Compound; Symmetry; Case; Functional; Result; expt.
ScAlN2; R-3m; at 4 GPa; r2SCAN; "lattice constant a 3.023 Å; lattice constant c 14.69 Å; density 4.282 g/cm³; mean distance to the nearest neighbour 2.104 Å; shortest distance from N to its first shell of neighbours 2.074 Å; longest distance from N to its first shell of neighbours 2.193 Å"; -
SrYScTe4; P2/m; +1.6% equibiaxial strain in (001); HSE06; "lattice constant a 7.570 Å; lattice constant b 4.426 Å; lattice constant c 8.014 Å; density 4.739 g/cm³; mean distance to the nearest neighbour 3.039 Å; shortest distance from Y to its first shell of neighbours 3.037 Å"; -
SrAl2Te4; I422; -; r2SCAN; "lattice constant a 8.400 Å; lattice constant c 6.717 Å; density 4.568 g/cm³; mean distance to the nearest neighbour 2.763 Å; shortest distance from Sr to its first shell of neighbours 3.539 Å; longest distance from Sr to its first shell of neighbours 3.539 Å"; -
SrNbNO2; P4mm; -; HSE06; "lattice constant a 3.912 Å; lattice constant c 4.581 Å; density 5.366 g/cm³; mean distance to the nearest neighbour 2.040 Å"; -
HfSeTe; P3m1; at 1.5 GPa; r2SCAN+D3(BJ); "lattice constant a 3.813 Å; lattice constant c 19.05 Å; density 7.998 g/cm³; mean distance to the nearest neighbour 2.749 Å; shortest distance from Hf to its first shell of neighbours 2.654 Å; longest distance from Hf to its first shell of neighbours 2.866 Å"; -
Hf2NbSe2Te4; P3m1; -; r2SCAN+rVV10; "lattice constant a 3.794 Å; lattice constant c 19.90 Å; density 7.485 g/cm³; mean distance to the nearest neighbour 2.783 Å"; -
CsF2; I4/mmm; -; r2SCAN; "lattice constant a 4.176 Å; lattice constant c 7.300 Å; density 4.458 g/cm³; mean distance to the nearest neighbour 2.234 Å; shortest distance from Cs to its first shell of neighbours 2.632 Å; longest distance from Cs to its first shell of neighbours 2.632 Å"; -
HfTi3C2N2; Pmmm; -; r2SCAN; "lattice constant a 3.097 Å; lattice constant b 4.342 Å; lattice constant c 6.208 Å; density 7.442 g/cm³; mean distance to the nearest neighbour 2.152 Å"; -
Ag2ZnSiTe4; I-42m; -; r2SCAN; "lattice constant a 6.085 Å; lattice constant c 12.95 Å; density 5.679 g/cm³; mean distance to the nearest neighbour 2.622 Å"; -
orthorhombic gadolinium scandate; -; -2% strain applied along the [001] axis; PBEsol; "lattice constant a 5.749 Å; lattice constant b 7.956 Å; lattice constant c 5.337 Å; density 6.808 g/cm³; mean distance to the nearest neighbour 2.107 Å; shortest distance from Gd to its first shell of neighbours 2.233 Å"; "GdScO3 (orthorhombic perovskite, Pnma): a = 5.745, b = 7.931, c = 5.481 Å (Pnma setting, powder X-ray diffraction, on the paper's own axes); unstrained GdScO3 (perovskite, Pnma): density = 6.638 g/cm³ (from unit-cell volume)"
In4Al4NAs7; R3m; -; r2SCAN; "lattice constant a 4.071 Å; lattice constant c 79.69 Å; density 4.814 g/cm³; mean distance to the nearest neighbour 2.409 Å"; -
Cs4Cu3Ag; Pmm2; -1% equibiaxial strain in (001); r2SCAN; "lattice constant a 4.684 Å; lattice constant b 5.373 Å; lattice constant c 12.59 Å; density 4.349 g/cm³; mean distance to the nearest neighbour 2.985 Å; shortest distance from Cs to its first shell of neighbours 3.413 Å"; -